r2SCAN+U predicts that CsKMn$_3$Al$_2$O$_9$ [Cmcm, #63] (remark: the magnetic order is undecided) has a highest magnetic moment on any atom of 3.32 Bohr magnetons, a μ$_{0M}$ of 0.00 T and an energetic preference for ferromagnetism over the lowest-lying alternative ordering of -10.8 meV per magnetic atom.
r2SCAN+rVV10 gives Li2PbSiS4 [I-42m] an enthalpy of formation of -1.10 eV per atom.
r2SCAN+rVV10 gives TlAgO2 [R-3m] an enthalpy of formation of -0.58 eV per atom.
an optimally tuned hybrid (PBE-based) gives Rb2S [Pnma] a short-range HFX fraction α$_{SR}$ (tuned) of 36.2 % and a spread Ω of the Wannier function used in the optimal tuning of 2.54 Å².
r2SCAN+rVV10 gives La$_2$CdO$_2$Se$_2$ [P4$_2$/nmc, #137] a mass density of 6.27 g/cm³, a decomposition energy ΔE$_d$ (compound minus competing phases) of -21 meV atom⁻¹ and a cohesive energy of the solid of 5.66 eV per atom. As measured, it has a density of 6.239 g/cm³ (tetragonal, calculated from lattice parameters).
r2SCAN+rVV10 predicts that GaAlTe$_3$ [C2/m, #12] has a mass density of 4.61 g/cm³ and a cohesive energy of the solid of 3.23 eV per atom.
Slack's formula on r2SCAN's elastic constants gives CsRbPa$_2$Se$_6$ [Fm$\bar{3}$m, #225] a lattice thermal conductivity at 300 K from the Slack model of 3.3 W/(m·K).
r2SCAN+rVV10 gives half-Heusler ScPdSb a shear modulus of elasticity of 52 GPa and a modulus of elasticity of 135 GPa.
r²SCAN gives Gd2Ru3Ge5 [Ibam] a volume of 17.7 A^3/atom.
r2SCAN+rVV10 predicts that Ta$_3$WC$_3$ [R3m, #160] has a mass density of 15.16 g/cm³, a decomposition energy ΔE$_d$ (compound minus competing phases) of 42 meV atom⁻¹, a cohesive energy of the solid of 8.65 eV per atom and an electronic DOS g(E$_F$) of 0.26 per eV per atom.
r²SCAN gives Be$_3$BC [R$\bar{3}$m, #166] a volume of 6.8 A^3/atom.
r²SCAN gives double perovskite Ba$_2$NiMoO$_6$ [Fm$\bar{3}$m, #225] a volume of 13.0 A^3/atom. When it is measured, the volume is 13.03 Å³/atom (diffraction).